Computed values

formula & symmetry & system & functional & computed band gap [eV] & measured \\
\hline
BaCa₈P₆ & R3̄, No. 148 & - & DFT-HSE06 & 2.14 & - \\
Sr₂ThS₄ & Cmmm, No. 65 & - & MGGAC & 3.37 & - \\
BaAgZn₂Ga & Imm2, No. 44 & at 3 GPa & DFT-HSE06 & 0.00 & - \\
Ba2AlNbO6 & Fm-3m & - & mTASK & 4.13 & - \\
Mg₃BN₃ & P4/mmm, No. 123 & at 16 GPa & r2SCANh & 1.23 & - \\
Hf₂RhAu & P4/mmm, No. 123 & cell parameters taken from Hf₂RhZn & HISS & 0.00 & - \\
Mg2CdZnSe3S & Cm & - & DFT-HSE06 & 2.76 & - \\
Ag₂RbPS₄ & I4̄2m, No. 121 & - & DD-RSH-CAM & 2.92 & - \\
Ti2IrSi2 & Immm & - & DFT-HSE06 & 0.00 & - \\
ZnO & P3m1, No. 156 & - & DFT (LDA) & 0.63 & ZnO (phase not stated): band gap 3.35 eV (bulk, listed as optical band gap) \\
GaAlO₃ & P2₁/m, No. 11 & cell parameters taken from ScAlO₃ & DFT-HSE06 & 4.26 & GaAlO3 (alloy, R-3c): band gap 6.45 eV (film, XPS energy-loss onset) \\
ZnZr₂N & R3̄m, No. 166 & - & HISS & 0.00 & - \\